First-principles data

DFT-HSE06 gives Ti$_{3}$TaIn$_{2}$ in P4/mmm, #123 a volume of 18.5 Å³ per atom.

DFT-HSE06 predicts that Cu$_{3}$AsS$_{4}$ in P-43m, #215 (-1% [110] uniaxial strain) has a volume of 18.3 Å³ per atom. When unstrained Cu3AsS4 (Pmn21) is measured, the volume is 18.27 Å³/atom (diffraction).

DFT-PBEsol predicts that TaRh in P2/m has a volume of 15.4 Å³ per atom.

rVV10 predicts that VSnS$_{2}$Te$_{2}$ in P3m1, #156 has a volume of 25.3 Å³ per atom.

r2SCAN+D3(BJ) predicts that sulfuryl azide fluoride in Cc, #9 (at p = 1 GPa) has a volume of 13.0 Å³ per atom.

DFT-PBEsol predicts that RaB$_{2}$H$_{6}$ in R3m, #160 has a volume of 11.3 Å³ per atom.

rVV10 predicts that HfSeHI in Cm has a volume of 21.1 Å³ per atom.

rMS-RPBEl gives LaCr$_{2}$Si$_{2}$C in P4/mmm, #123 a volume of 14.4 Å³ per atom.